Calculated properties

Formula & Space group & System & Theory & Result & measured \\
\hline
Li2SnS3 & C2/c & - & r2SCAN+rVV10 & formation energy per atom -1.1 eV atom⁻¹ & - \\
Sc4Ir3 & R-3m & - & r2SCAN & volume per atom 19 Å³ per atom & - \\
hafnium titanium nitride (HfTi$_{2}$N) & Cmmm & - & r2SCAN & B$_{0}$ 157 GPa & - \\
intermetallic Mn$_{4}$Al$_{11}$ & P$\bar{1}$ & - & PBEsol & volume per atom 14 Å³ per atom & volume = 14.45 Å³/atom (diffraction) \\
titanium tungsten phosphide (TiWP$_{2}$) & Imm2 & - & r2SCAN & formation energy per atom -0.9 eV atom⁻¹ & - \\
nickel lead germanide (Ni$_{2}$PbGe) & Pbcm & - & r2SCAN & formation energy per atom -0.1 eV atom⁻¹ & - \\
yttrium ruthenium phosphide (Y$_{5}$Ru$_{19}$P$_{12}$) & P$\bar{6}$2m & - & r2SCAN & formation energy per atom -0.9 eV atom⁻¹ & - \\
Ni7O8 & Fm-3m & - & r2SCAN+U & rigidity modulus 99 GPa; elastic modulus (E) 252 GPa & - \\
intermetallic HfTi$_{3}$ & P6/mmm & - & r2SCAN & rigidity modulus 63 GPa; elastic modulus (E) 158 GPa & - \\
KBaI3 & R3c & - & r2SCAN+rVV10 & D$_{calc}$ 3.64 g/cm3; decomposition energy ΔE$_{d}$ (compound minus competing phases) 73 meV atom⁻¹; crystal binding energy relative to isolated atoms 3.36 eV atom⁻¹ & - \\
Mn3Co4Ge & R-3m & - & r2SCAN & magnetic moment per atom 1.6 μ_B/atom & - \\
mercury indium selenide (Hg$_{3}$In$_{2}$Se$_{6}$) & R3 & - & r2SCAN+rVV10 & rigidity modulus 13 GPa; elastic modulus (E) 34 GPa & - \\
half-Heusler MgNiBi & F-43m & (100) surface, no spin & r2SCAN & E$_{surf}$ 1.1 J m-2 & - \\
Pd16S7 & I-43m & - & r2SCAN & volume per atom 16 Å³ per atom & volume = 15.48 Å³/atom (diffraction) \\
Hf2Ta2C3 & R-3m & - & r2SCAN & B$_{0}$ 256 GPa & - \\
AlSb & F-43m & (100) surface & r2SCAN & E$_{surf}$ 0.9 J m-2 & - \\